formula; space group; system; theory; remark; result; measured
KInSe; Cmcm; -; HSE06; -; "calculated minimum direct energy gap 0.573 eV; direction-averaged hole mass mh (harmonic mean) 0.121 m_0"; -
HfNbMn₂; P4/mmm, No. 123; -; MACE-MPA-0 (machine-learned potential); -; "Hill-averaged shear modulus GH 82.85 GPa; VRH-averaged elastic modulus E 217.4 GPa; elastic stiffness c11 352.3 GPa; elastic stiffness c12 108.3 GPa; elastic stiffness c13 115.9 GPa; elastic stiffness c33 347.6 GPa"; -
BaAlBO₃F₂; P6̄2c, No. 190; arsenic substituting for oxygen (As_{O}), substituted fraction x = 1/18; optPBE-vdW; -; "calculated widest band gap in the vicinity of the Fermi level 2.810 eV; calculated HOMO-LUMO gap 0.951 eV"; undoped BaAlBO3F2 (P-62c): optical gap 7.52 eV (UV absorption edge)
TaV₅Rh₂; P4̄m2, No. 115; neutral antisite rhodium on the vanadium sublattice (Rh_{V}) (site 1 of 2), 32 atoms per supercell, pure elements as reference; PBEsol; -; formation enthalpy -0.17 eV; -
ScGa₂AlN₄; Pm, No. 6; -; LDA; -; calculated band gap 2.91 eV; -
Fe₂CoPt(100) slab; I4̄m2, No. 119; t_film = 5.4 Å; HISS; -; calculated band gap 0.00 eV; -
Al₄CO₄; Cmc2₁, No. 36; sulfur substituting for carbon (S_{C}), substituted fraction x = 1/4; r²SCAN+D3(BJ); -; substitution energy 3.17 eV; -
Cu₃Sn(111) slab; Pm3̄m, No. 221; t_film = 8.8 Å; PBEsol; -; calculated band gap 0.00 eV; bulk Cu3Sn (Cmcm): band gap 0 eV (metallic, no gap)
Ir3In7; Im-3m; neutral In interstitial, 40-atom cell; r2SCAN; -; largest host-atom relaxation distance 0.274 Å; -
Mg2Rh3Ge2; R-3m; -; PET-MAD-S 1.6 (machine-learned potential); -; enthalpy of formation -0.56 eV atom⁻¹; -
Hf₆ZrTi₂(101̄0) slab; P6/mmm, No. 191; t_film = 12.6 Å; PBEsol; -; density of states within about 0.2 eV of the Fermi energy 1.314 states/eV per atom; -
monoclinic BaBiO₃; C2/m, No. 12; -; r2SCAN; -; enthalpy of formation -2.03 eV atom⁻¹; -
RhPO₅; C2/c, No. 15; neutral missing rhodium atom (v_{Rh}), 28 atoms per supercell, pure elements as reference; r2SCAN; -; formation enthalpy 8.08 eV; -
CaLa₃In₈; R3m, No. 160; -; MACE-MPA-0 (machine-learned potential); -; bulk modulus 43 GPa; -
Nb₈Pd; -; film with its surfaces parallel to the (001) planes, ≈14-Å-thick layer, film plane {110} in the underlying cubic frame, outermost Nb exchanged for Ta; LDA; -; workfunction 4.96 eV; -
SrPt₂Zn₄; P4₂/mnm, No. 136; neutral missing platinum atom (v_{Pt}), 28 atoms per supercell, pure elements as reference; r2SCAN; -; formation enthalpy 2.00 eV; -
Na2Ti6O13; C2/m; neutral Ti-on-Na antisite, 42-atom cell; r2SCAN; -; "average outward relaxation of the first-neighbor shell around the defect -0.281 Å; largest host-atom relaxation distance 0.617 Å"; -
MgSiO₃ perovskite; -; bismuth substituting for magnesium (Bi_{Mg}), substituted fraction x = 1/8; HISS; -; "calculated widest band gap in the vicinity of the Fermi level 4.502 eV; calculated HOMO-LUMO gap 2.013 eV; total magnetization of the cell 1 μB; largest local spin magnetic moment μ_spin 0.221 μB"; undoped MgSiO3 (enstatite, Pbca): band gap 8.8 eV (300 K, normal-incidence specular reflectance)
ScPtGa(010) slab; Pnma, No. 62; t_film = 4.3 Å; HISS+SOC; doubtful: it includes the strain energy of another functional's geometry; γ_surf 1.77 J/m²; -
W₂ReO₉; Cmmm, No. 65; neutral antisite rhenium on the tungsten sublattice (Re_{W}), cell size N_atoms = 24; r2SCAN; -; density of states within about 0.4 eV of the Fermi energy 0.248 states/eV per atom; -
Be₃Nb; R3̄m, No. 166; neutral missing niobium atom (v_{Nb}) (16-fold site), Nb-rich case, periodic cell with 48 atoms; r²SCAN-L; doubtful: it includes the strain energy of another functional's geometry; formation enthalpy 3.64 eV; -
MgHfZn₂; Fm3̄m, No. 225; -; r²SCAN+SOC; -; density of states within about 0.4 eV of the Fermi energy 0.304 states/eV per atom; -
YSc₂GaC; P4/mmm, No. 123; -; PET-OMAD-S (machine-learned potential); -; bulk modulus 89 GPa; -
CrB-type YSi; Cmcm; (001) surface, 11.4 Å film; LDA; -; workfunction 3.44 eV; -